Calculated properties

Calculations on ordered ZrTe0.5Se0.5 (space group Amm2, no. 38) with DFT-PBEsol yield a longitudinal sound velocity v_l (polycrystalline) of 5.240 km/s, an aggregate shear-wave velocity V_S of 3.037 km/s and a θ_D^el of 362.2 K.
Calculations on the (0001) surface of Pu2TaRh9 (space group P-3m1) (20.4 Å film) with DFT (LDA) yield a calculated E_g of 0.00 eV.
Calculations on indium-site thallium (Tl(In)) in ZrIn2F6 (space group P-3m1, no. 164) (Tl doping level: 25%) with M05-2X yield a calculated widest gap in the density of states around E_F of 6.285 eV and a calculated E_LUMO − E_HOMO of 6.285 eV.
Calculations on a neutral vacant magnesium site (Va(Mg)) (site 4 of 4) in ordered Mg0.875Zn0.125O (space group P4/mmm, no. 123) (32-atom simulation cell) with PBEsol+D3(BJ) (remark: doubtful: the moment doesn't fit the electron count, so bands are partly filled on this k-mesh) yield a total spin magnetic moment of the cell of 1.725 μ_B and a largest local spin magnetic moment μ_spin of 0.152 μ_B.
With DFT-HSE06, we obtain for a neutral P-on-Nb antisite (site 2 of 5) in Ta3Nb5P8 (space group Cm) (32-atom cell) a N(E) within ~0.4 eV of E_F of 0.249 states/eV per atom.
With PET-OMat-S (machine-learned potential), we obtain for Ga4Ag2As2Se3S (space group C2, no. 5) a ΔH_f of -0.40 eV per atom.
With SG4, we obtain for palladium-site indium (In(Pd)) in Al5PdY (space group P4/mmm, no. 123) (substituted fraction x = 1/4) a substitution energy E_sub of 3.95 eV.
Calculations on the (001) surface of NiSe (space group P42/mnm) (10.7 Å film) with DFT (LDA) (remark: doubtful: it includes the strain energy of another functional's geometry) yield a γ_surf of 0.99 J m⁻².
Calculations on Au4PdSc (space group C2/m, no. 12) with HSE12s yield a calculated E_g of 0.00 eV.
With DFT-PBEsol, we obtain for Cu3SrGe2(100) surface (space group C2/m, no. 12) (21.3 Å thick film) a γ_surf of 1.11 J m⁻².
Calculations on Cu2LiKCl4(001) surface (space group I222, no. 23) (8.0 Å thick film) with HISS yield a conduction band minimum below the vacuum level of 2.22 eV.
Calculations on Ga6NiCo5 (space group Cmmm, no. 65) with PET-OMat-S (machine-learned potential) yield a lowest zone-centre optic mode frequency (negative when imaginary) of 98.24 1/cm.
With DFT-HSE06, we obtain for Zn3Ta2O8 (space group C2/c) a calculated widest gap in the density of states around E_F of 5.406 eV and a calculated E_LUMO − E_HOMO of 5.406 eV. In experiments on it, the band gap is 4.5 eV (powder, UV-Vis diffuse reflectance).
Calculations on Hf2VSe2S4 (space group C2/m, no. 12) with PET-OMat-S (machine-learned potential) (remark: doubtful: it includes the strain energy of another functional's geometry) yield a ΔH_f of -1.21 eV per atom.
With r2SCAN+SOC, we obtain for tin-site antimony (Sb(Sn)) in fluorite-type Sn2Pt (space group Fm-3m, no. 225) (substituted fraction x = 1/16) a N(E) within ~0.4 eV of E_F of 0.346 states/eV per atom.
With DFT-r2SCAN, we obtain for a neutral vacant yttrium site (Va(Y)) (20-fold site) in NiFe8Y3 (space group R-3m, no. 166) (36-atom simulation cell) an average outward displacement of the defect's nearest neighbors of -0.093 Å and a largest host-atom relaxation distance of 0.684 Å.